First-principles data

Crystal; Symmetry; Case; expt.; Theory; Result
tetragonal HoTiGe; #129; -; volume 20.30 Å³/atom (diffraction); LDA; volume 19 Å³ per atom
trigonal ordered Mg0.5Zn0.5O(11-20) surface; #156; -; -; r2SCAN+rVV10; surface energy 1.5 J/m²
hexagonal Y4GeN3(20-23) surface; #194; -; -; r2SCAN; surface energy 1.6 J/m²
monoclinic InGaSnO5; #10; -; -; r2SCAN; "density 6.20 g/cm³; energy above competing phases 15 meV/atom; cohesive energy 4.76 eV/atom"
Cd3ClF5; P2/m; -; -; r2SCAN+rVV10; net magnetic moment 0.0 μB per atom
orthorhombic RuSi2; #64; -; -; r2SCAN; electronic permittivity by r2SCAN 17.76
monoclinic BaThTe4; #12; -; -; r2SCAN+rVV10; volume 35 Å³ per atom
orthorhombic Ti7RuO16; #71; -; -; r2SCANh; "density 4.63 g/cm³; energy above competing phases 27 meV/atom"
monoclinic Ti4CoN2(11-2) surface; #12; -; -; r2SCAN+rVV10; work function 3.3 eV
hexagonal Ti4AgC3; #194; dilute Mg solute; -; r2SCAN; "heat of solution of Mg -0.11 eV; heat of solution of Mg at saturation 0.42 eV; change of volume by one atom of Mg 3.2 Å³"
orthorhombic AgB3O5(100) surface; #33; -; -; r2SCAN; surface energy 1.2 J/m²
tetragonal LiAgIn2S4; #82; -; -; r2SCAN+rVV10; formation energy -0.8 eV per atom